When Rb2CuBi in Cmcm is calculated with r2SCAN meta-GGA, the conduction-band effective mass is 0.21 mₑ. When HfS3 in P21/m is calculated with HSE06+D3, the calculated band gap Eg is 1.93 eV. Experiment gives HfS3 (P21/m) a band gap of 2.45 eV (monoclinic P2_1/m, single crystal, UV-VIS absorption). When BaMg5P4 in P-3m1 (ε = +2.25% along [1-100], all other strain components zero) is calculated with r2SCAN meta-GGA, the energy relative to the unstrained structure is 3.508 meV atom⁻¹ and the uniaxial stress (+ tensile, − compressive) is 2.203 GPa. When NaHClBr in Cm (under biaxial strain of +1.5% in the (100) plane) is calculated with AM05, the mean atomic volume is 27.3 Å3/atom. When Sn2SiC in P3m1 (+2% [0001] uniaxial strain) is calculated with mBEEF, the mean density of states in a window of roughly ±0.2 eV centred on EF is 0.128 states/eV per atom, the energy relative to the unstrained structure is 3.924 meV atom⁻¹ and the uniaxial stress (+ tensile, − compressive) is 3.430 GPa. We ran DFT (PBEsol) on Pd8NiPt in Cmmm and found that its mean atomic volume is 14.2 Å3/atom. We ran DFT-LDA on RbMg4P2As in P4/mmm and found that its formation energy is -0.66 eV atom⁻¹. We ran HSE06 hybrid DFT on InGa2P2As in I-4m2 and found that its calculated direct band gap is 1.604 eV. We ran DFT (PBEsol) on NbCoMo4 in Cmm2 (remark: without LO-TO splitting) and found that its highest optical phonon frequency at Γ is 273 cm⁻¹. We ran TPSS on thortveitite-type scandium pyrogermanate in C2/m (under biaxial strain of +1.5% in the (100) plane) and found that its calculated band gap Eg is 4.52 eV. We ran PET-OMAD-S (machine-learned potential) on SrPdCuGe2 in I-4m2 (under an applied pressure of 4 GPa) (remark: without LO-TO splitting) and found that its highest optical phonon frequency at Γ is 231 cm⁻¹. We ran SCAN on AlNbO4 (aluminum niobate) in I-4m2 (under biaxial strain of -2% in the (001) plane) and found that its calculated band gap Eg is 2.09 eV. When Ta3W2Mo in P4/mmm is calculated with EAM (force field), the bulk modulus K is 234 GPa. When HgGa2SeTe3 in P1 is calculated with r2SCAN meta-GGA (remark: doubtful), the conduction-band effective mass is 0.12 mₑ. When WO3 (tungsten trioxide) in Pbcn is calculated with HSE06 hybrid DFT, the calculated band gap Eg is 2.80 eV. Experimentally, WO3 (P21/c) has a band gap of 2.8 eV (n-type). We ran TASK on Ru3As7P5 in P1 and found that its calculated direct band gap is 1.348 eV. We ran TM on Ta2N (ditantalum nitride) in P63/mmc and found that its mean atomic volume is 13.4 Å3/atom. We ran r2SCAN meta-GGA on CsBeBrCl2 in Cc and found that its mean high-frequency relative permittivity is 2.556 and its n_avg (long-wavelength limit, mean over directions) is 1.599. We ran r2SCAN+SOC on V5Pd in Cmmm and found that its mean density of states in a window of roughly ±0.2 eV centred on EF is 0.857 states/eV per atom. When GaAl2B2As5 in Imm2 is calculated with PET-OMAD-S (machine-learned potential), the θD from the mean sound velocity is 408.0 K. When Rb3YCl6 in R-3 is calculated with HISS, the min. optical phonon freq. at Γ (imag. as negative) is 49.32 cm⁻¹. We ran GFN1-xTB (tight binding) on SiGe in P-4m2 (+2% [100] uniaxial strain) and found that its energy relative to the unstrained structure is 2.874 meV atom⁻¹ and its uniaxial stress (+ tensile, − compressive) is 1.947 GPa. When IrIn2 in C2/m is calculated with HSE06 hybrid DFT, the mean atomic volume is 19.9 Å3/atom. We ran sX-LDA on RbMgAsCl6 in P312 and found that its calculated band gap Eg is 4.15 eV. We ran DFT (PBEsol) on NaYO2 (sodium yttrium oxide) in P63/mmc (-1% [11-20] uniaxial strain) and found that its min. optical phonon freq. at Γ (imag. as negative) is 36.19 cm⁻¹, its mean high-frequency relative permittivity is 3.622 and its n_avg (long-wavelength limit, mean over directions) is 1.903. We ran evGW0@PBEsol on chalcopyrite silver gallium sulfide and found that its calculated band gap Eg is 2.18 eV. Experiment gives it a band gap of 2.73 eV. We ran DFT (PBEsol) on In4AlP5 in I-4m2 (remark: doubtful) and found that its mean high-frequency relative permittivity is 10.55, its directionally averaged lattice thermal conductivity κL at 300 K is 28.67 W/(m K), its κph(300 K) perpendicular to the c axis is 32.57 W/(m K), its average κL at 300 K (isotopically pure) is 28.77 W/(m K) and its n_avg (long-wavelength limit, mean over directions) is 3.248. When Sc2Zr2Au in I4/mmm is calculated with MACE-MPA-0 (machine-learned potential), the G_VRH is 31.29 GPa, the Young's modulus (Voigt–Reuss–Hill average) is 82.28 GPa, the C11 is 123.0 GPa, the C12 is 37.40 GPa, the C13 is 63.63 GPa and the C33 is 91.49 GPa. When Fe4Si3Ge in Im-3m is calculated with TPSS, the energy of mixing ΔE_mix (reference states: FeSi and FeGe, both in space group Pm-3m) is 34.14 meV atom⁻¹. We ran PET-OMAD-S (machine-learned potential) on Mg2PbGePAs3 in P1 (using the Mg2SnPbPAs3 cell parameters) and found that its min. optical phonon freq. at Γ (imag. as negative) is 55.61 cm⁻¹. When Ru2CoAl3 in Cmmm is calculated with SevenNet-l3i5 (machine-learned potential), the mean atomic volume is 13.0 Å3/atom. When HfTeS4 in C2/m is calculated with HSE06+D3, the calculated band gap Eg is 1.55 eV.